Calculated properties

| formula | space group | system | method | remark | result | experiment |
|---|---|---|---|---|---|---|
| nickelous bromide | R-3m | sheet, 2 layers | MACE-MPA-0+D3(BJ) (machine-learned potential) | - | cleavage energy 0.3 J/m^2 | - |
| Zr2SSe2Te | Pm | sheet, 2 layers | LDA | doubtful | electronic DOS in a window of about ±0.2 eV centered on the Fermi energy 0.145 states/eV per atom | - |
| nickel silicide Ni7Si4 | P-6m2 | Ga_Si (11-fold site), 25% Ga | PBE | doubtful: the average over energy may be far from the value at the Fermi level itself, and can even change the other way | electronic DOS in a window of about ±0.4 eV centered on the Fermi energy 0.537 states/eV per atom | - |
| praseodymium tin germanide Pr2SnGe2 | P4/mbm | - | MACE-MPA-0 (machine-learned potential) | - | heat of formation -0.8 eV per atom | - |
| cadmium tin oxide CdSn2O3 | C2/m | - | PBE0@PBE | - | theoretical band gap E_g 2.5 eV | - |
| zinc aluminate spinel | - | - | PBE | - | average volume per atom 10 Å3/atom | volume 9.44 Å³/atom (diffraction) |
| copper aluminum tin oxide CuAlSnO4 | Imma | Sn_Al[0], 28-atom cell | PBE | doubtful | electronic DOS in a window of about ±0.4 eV centered on the Fermi energy 0.227 states/eV per atom; spin polarization ratio near the Fermi energy -13.53 % | - |
| baddeleyite-type titanium(IV) oxide | - | (001) surface, 5.0 Å film | PBE | - | ionization potential (IP) 7.4 eV | TiO2 (P42/mnm): ionisation energy 7.36 eV (single crystal, (001) face, photoelectron spectroscopy) |
| MnP-type palladium monosilicide | Pnma | (100) surface, 11.2 Å film | PBE | - | average nearest-neighbor distance ⟨d_NN⟩ 2.435 angstrom; vertical distance between the film's topmost and bottommost nuclei 10.19 angstrom; minimum atomic pair distance r_min 2.388 angstrom | - |
| delta-molybdenum mononitride | P6_3mc | O_N (site 2 of 2), 12.5% O | PBEsol | - | a-axis lattice constant 5.668 angstrom; cell length c 5.667 angstrom; doped-site bond distance d_avg, averaged over the 6 nearest neighbours 2.216 angstrom; lattice volume change on a per-atom basis 0.343 % | - |
| ordered Cd0.5Zn0.5Se | Cm | (010) surface, 8.3 Å film | PBEsol | - | electron affinity (EA) 4.1 eV | - |
| LaSi2TaO8 | I-4m2 | Sb_Si (site 1 of 2), 16.7% Sb | PBEsol | - | a-axis lattice constant 6.922 angstrom; cell length c 6.137 angstrom; doped-site bond distance d_avg, averaged over the 4 nearest neighbours 1.955 angstrom; lattice volume change on a per-atom basis 4.266 % | - |
| GaTaO4 | Pmc21 | (010) surface, 10.0 Å film | PBE | - | theoretical band gap E_g 2.9 eV | bulk GaTaO4 (P2/c): band gap 4.61 eV (powder, diffuse reflectance) |
| Bi3SbSe2Te4 | - | sheet | PBE+D3(BJ) | doubtful | ionization potential (IP) 5.7 eV | - |
| WSSe | Cm | - | PET-MAD-S 1.6+D3(BJ) (machine-learned potential) | - | heat of formation -0.8 eV per atom | - |
| ordered In0.4Ga0.6As | R3m | (11-20) surface, 8.2 Å film | r2SCAN+D3(BJ) | doubtful: it includes the strain energy of another functional's geometry | E_surf 0.7 J/m^2 | - |
| Mg7ZnO8 | P2/m | Li substituting for Mg (site 3 of 5), 14.3% Li | PBEsol0 | doubtful: the step to a band edge, which was taken from another method's bands, may not hold here | theoretical energy gap between occupied and unoccupied states 0.000 eV | - |
| CsCl-type ScRu | - | (110) surface, 9.1 Å film | r²SCAN | - | work function φ 4.0 eV | - |
| L12 Pd3Sn | Pm-3m | - | PBE | - | a-axis lattice constant 4.039 angstrom | a = 3.978 Å (ordered Cu3Au type) |
| strontium titanium ruthenium oxide Sr3Ti2RuO9 | P-3m1 | - | PBEsol | - | a-axis lattice constant 5.505 angstrom; cell length c 6.746 angstrom; calculated density 5.661 g/cm3; average nearest-neighbor distance ⟨d_NN⟩ 2.104 angstrom; avg. distance from Ti to its 6 NNs 1.943 angstrom | - |
| lanthanum lutetium aluminum oxide LaLuAl2O6 | R3 | - | PBE | - | polycrystalline transverse sound velocity 3.814 km s⁻¹; elastic-constant Debye temperature T_D 570.1 K | - |
| Cd2HF3 | Pn-3m | - | r²SCAN | - | calculated density 6.123 g/cm3; average nearest-neighbor distance ⟨d_NN⟩ 2.318 angstrom; a-axis lattice constant 5.353 angstrom; avg. distance from F to its 4 NNs 2.318 angstrom; avg. distance from H to its 4 NNs 2.318 angstrom | - |
| Mo4S3Se3Te2 | Pm | neutral Te vacancy (site 2 of 2), 24-atom cell, from the pure elements | PET-MAD-S 1.6+D3(BJ) (machine-learned potential) | - | energy of formation 1.6 eV | - |
| L11 NiCu | - | (10-10) surface, 4.3 Å film | PBEsol | - | average nearest-neighbor distance ⟨d_NN⟩ 2.367 angstrom; vertical distance between the film's topmost and bottommost nuclei 3.300 angstrom; minimum atomic pair distance r_min 2.338 angstrom | - |
| PbSnO2 | Imma | sheet, 2 layers | PBE0@PBE | - | electron affinity (EA) 2.4 eV | - |
| antiperovskite Rb3AuO | Pm-3m | - | PBE | - | average volume per atom 36 Å3/atom | volume 33.29 Å³/atom (diffraction) |
| Ba-Tl compound BaTl2 | P6_3/mmc | (10-10) surface, 9.1 Å film | vdW-DF-C09 | - | E_surf 1.0 J/m^2 | - |
| MgZnO2 | R3m | - | PBE | doubtful: it includes the strain energy of another functional's geometry | heat of formation -1.9 eV per atom | - |
| Co-Fe compound CoFe | Cmmm | - | PBE | - | electronic DOS in a window of about ±0.2 eV centered on the Fermi energy 0.831 states/eV per atom; average v_F 3.767 10⁵ m/s; spin polarization ratio near the Fermi energy -62.21 %; largest single-site spin moment (m_max) 2.641 μB | CoFe (CuZn type, Pm-3m): ordered moment 3 μB (for Fe, ordered state) |
| PbSiGe2 | R3m | (11-20) surface, 6.3 Å film | PBEsol | - | average nearest-neighbor distance ⟨d_NN⟩ 2.525 angstrom; vertical distance between the film's topmost and bottommost nuclei 5.118 angstrom; minimum atomic pair distance r_min 2.431 angstrom | - |
| cubic strontium titanium trioxide | - | Va_Ti[0], 40-atom cell, from the pure elements | SevenNet-l3i5 (machine-learned potential) | - | energy of formation 14.5 eV | - |
| InGa4P3As2 | Cm | - | LDA | doubtful: it includes the strain energy of another functional's geometry | heat of formation -0.3 eV per atom | - |